* LiPu4Ir3 in Im-3m, No. 229: r2SCAN theoretical energy band gap 0.00 eV
* NdTa3O9 in P21/m, No. 11: HSE06 (remark: 4f levels left out) theoretical energy band gap 4.06 eV
* ScTe5 in P21/c: HSE06 theoretical energy band gap 0.91 eV
* Hg2CdTe2S in Imm2, No. 44: HSE06 theoretical energy band gap 0.43 eV
* defect chalcopyrite cadmium gallium selenide in I-4, No. 82: r2SCAN+rVV10 theoretical energy band gap 1.96 eV [expt.: band gap = 2.43 eV (single crystal, photoelectric measurements)]
* defect chalcopyrite ZnGa2S4 in I-4: G0W0 with spin-orbit coupling theoretical energy band gap 3.90 eV
* CsGeTaS5 in P-1, No. 2: TASK theoretical energy band gap 1.74 eV [expt.: CsGeTaS5 (triclinic): band gap = 1.99 eV]
* lead bismuth oxyiodide in I4mm, No. 107: DD-r2SCANH with spin-orbit coupling theoretical energy band gap 2.46 eV [expt.: PbBiO2I (alloy, I4/mmm): band gap = 2.2 eV (absorption edge in diffuse reflectance at ambient pressure)]